Formula & Symmetry & System & Theory & Remark & net magnetic moment μ [μB per atom] & measured \\
\hline
(100)-oriented NiGdSi surface & P4/nmm & 10.1 Å thick & PBEsol & - & 2.4 & - \\
H4MnO2Cl2 & C2/m & - & HSE06 & - & 0.6 & - \\
MnP2GeSe6 & C2 & sheet, 2-layer stack & LDA & - & 0.5 & - \\
manganese diselenide & - & (001) film, thickness t ≈ 9 Å & r2SCAN & not the ground state & 0.9 & - \\
Fe8CN & Fm-3m & - & r2SCAN+rVV10 & - & 2.2 & - \\
EuO & - & (110) film, about 9 Å thick, with Gd for the outermost Eu & HSE06 & - & 3.7 & - \\
(11-20)-oriented VSc2 surface & P-6m2 & 11.7 Å thick & PBE & - & 0.5 & - \\
V3NbS4Se4 & - & sheet & RPBE & doubtful & 0.2 & - \\
(001)-oriented rocksalt nickelous oxide surface & - & 6.3 Å thick & PBE & not the ground state; doubtful & 0.8 & - \\
(110)-oriented Fe2MoTi surface & P4/mmm & 4.2 Å thick & PBE & - & 0.1 & - \\
wüstite (iron monoxide) & - & - & LDA & - & 2.0 & - \\
(001)-oriented fcc nickel surface & - & 5.2 Å thick & LDA & - & 0.7 & - \\
Ni2Fe3 & C2/m & - & PBEsol & - & 1.8 & Fe0.6Ni0.4 (alloy, Fm-3m): saturation moment per atom 1.8 μB (experimental value quoted from Swartzendruber et al.) \\
Fe3GaO6 & R3 & - & PBEsol & - & 0.7 & - \\
MnCoPdNi & Pmm2 & (110) surface, 4.3 Å film & AM05 & - & 1.6 & - \\
FePt & R-3m & (11-20) surface, 9.4 Å film & revPBE & - & 1.6 & - \\